Q: What does r²SCAN+D3(BJ) give for mercuric chloride (Cmc2_1) (in the HgBr2 lattice)?
A: The m_e* is 0.66 m0.

Task: estimate the BEEF-vdW result for ordered InTe0.5Se0.5 (P3m1) (remark: doubtful: the gap is so narrow that the bands may be inverted).
Answer: m_e* 0.09 m0

Q: What does PBEsol give for Co6 Fe1 Pt7 (C2/m) (+3% (001) biaxial strain, out-of-plane dimension fixed)?
A: The average nearest-neighbor distance is 2.630 Å, the minimum first-shell distance around Co is 2.627 Å and the maximum distance from Co to its first-shell neighbors is 2.730 Å.

Q: What does PET-MAD-S 1.6 (machine-learned potential) give for Mg2AgAu3Zn10 (Cm)?
A: The heat of formation is -0.19 eV atom⁻¹.

Task: estimate the rVV10+U result for O4 U1 Y1 (P4/mmm) (under biaxial strain of +2.4% in the (001) plane).
Answer: mean atomic volume 13.7 Å3/atom

Task: estimate the r2SCAN result for ordered In0.75Al0.25P0.5As0.5 (P3m1).
Answer: isotropic shear modulus μ (Hill approximation) 33.67 GPa, modulus of elasticity (Hill average) 86.45 GPa, c11 114.1 GPa, c12 46.76 GPa and c13 35.05 GPa

Q: What does PET-OMat-S (machine-learned potential) give for Ti2Mo5Co (Pmmm)?
A: The isotropic shear modulus μ (Hill approximation) is 71.44 GPa, the modulus of elasticity (Hill average) is 192.2 GPa, the ν_VRH is 0.345, the v_L (polycrystal) is 5.897 km s⁻¹, the polycrystalline shear wave velocity is 2.868 km s⁻¹ and the Debye temperature (elastic) is 387.6 K.

Task: estimate the PBEsol result for Nb1 Pt3 (Pmmn) (under biaxial strain of +1% in the (100) plane).
Answer: mean atomic volume 15.5 Å3/atom
In the lab, unstrained Nb1 Pt3 (P21/m) shows a volume of 15.35 Å³/atom (diffraction).